First-principles data

r2SCAN meta-GGA run on A15 Mo₃Ir finished: volume = 15.3 Å^3/atom
r2SCAN meta-GGA run on Lu₂Ti₂N₃ (lutetium titanium nitride) [R3̄m] finished: volume = 12.9 Å^3/atom
r2SCAN meta-GGA run on Re₈Al₉Ge₇H [Pm], spin polarisation off finished: volume = 13.9 Å^3/atom
r2SCAN+rVV10 run on CsTa16Si4Te16 [P422] finished: volume = 28.3 Å^3/atom
r2SCAN+rVV10 run on VAs [P63/mmc] finished: volume = 16.2 Å^3/atom
PBE0 run on copper indium sulfide (CuInS₂) [C222] finished: volume = 21.5 Å^3/atom [expt.: CuInS2 (I-42d): volume 21.22 Å³/atom (diffraction)]
r2SCAN meta-GGA run on Zr₆Sn₁₆TaTcO₄₈ [P3̄1m] finished: volume = 12.1 Å^3/atom
r2SCAN meta-GGA run on NiIrGe2 [Pmn21] finished: volume = 14.6 Å^3/atom
r2SCAN meta-GGA run on CsLa₃In₂Se₆ (cesium lanthanum indium selenide) [P1̄] finished: volume = 35.9 Å^3/atom
r2SCAN meta-GGA run on AcGaN₂ (actinium gallium nitride) [P4/nmm] finished: volume = 14.8 Å^3/atom
r2SCAN meta-GGA run on GaNb₄Se₈ (gallium niobium selenide) [R3m] finished: volume = 22.3 Å^3/atom [expt.: GaNb4Se8 (F-43m): volume 21.76 Å³/atom (diffraction)]
r2SCAN meta-GGA run on BaZnIn₆ intermetallic [P4/mmm] finished: volume = 27.7 Å^3/atom
r2SCAN meta-GGA run on Cu₂AuZn₂ intermetallic [I4/mmm] finished: volume = 13.5 Å^3/atom
HSE06 hybrid DFT run on Cu₁₆Cd₇PdSi₈Te₈S₂₄ [Cm] finished: volume = 21.3 Å^3/atom
r2SCANh run on Cu₁₆Mg₇PtSi₈Se₂₄S₈ [Cm] finished: volume = 21.0 Å^3/atom
HSE06+D3 run on Cs₄K₃NaW₄S₁₆ [P1] finished: volume = 28.5 Å^3/atom
r2SCAN meta-GGA run on K₂Zn₁₃Te₁₄ (potassium zinc telluride) [P4̄m2] finished: volume = 29.2 Å^3/atom
HSEsol run on BaZrN₂ (barium zirconium nitride) [P4/nmm] finished: volume = 17.7 Å^3/atom
HSEsol run on NaLi6Pb8Cl24 [C2] finished: volume = 27.4 Å^3/atom
r2SCAN meta-GGA run on Ta₂CSb₂ [P3̄m1] finished: volume = 19.7 Å^3/atom
r2SCAN meta-GGA run on Ca3Y3ScMg22 [R3m] finished: volume = 25.8 Å^3/atom
r2SCAN+rVV10 run on RbScTe₂ (rubidium scandium telluride) [P6₃/mmc] finished: volume = 33.8 Å^3/atom
r2SCAN meta-GGA run on ZrMo3O8 [P3m1] finished: volume = 11.6 Å^3/atom
r2SCAN+rVV10 run on BaHgSe (barium mercury selenide) [P6₃/mmc] finished: volume = 30.9 Å^3/atom
r2SCAN meta-GGA run on LaPd₁₅Bi₄ intermetallic [P4/mmm] finished: volume = 17.5 Å^3/atom
r2SCAN+U run on Ce₈Pt₂ZrO₂₀ (cerium platinum zirconium oxide) [C2/m] finished: volume = 13.2 Å^3/atom
r2SCAN meta-GGA run on Mn₇Ge₂Si [I4/mmm] finished: volume = 13.6 Å^3/atom
r2SCAN meta-GGA run on AgTa₃Se₆ (silver tantalum selenide) [Cmc2₁] finished: volume = 23.6 Å^3/atom
HSEsol run on AgMgInS₃ (silver magnesium indium sulfide) [Cc] finished: volume = 23.4 Å^3/atom
r2SCAN meta-GGA run on CoIr₂ intermetallic [Immm] finished: volume = 13.2 Å^3/atom
r2SCAN meta-GGA run on KLi₂TaSi₄O₁₂ [C2] finished: volume = 11.8 Å^3/atom
r2SCAN+rVV10 run on Ca₄LaAsTe₄ [I4/m] finished: volume = 31.4 Å^3/atom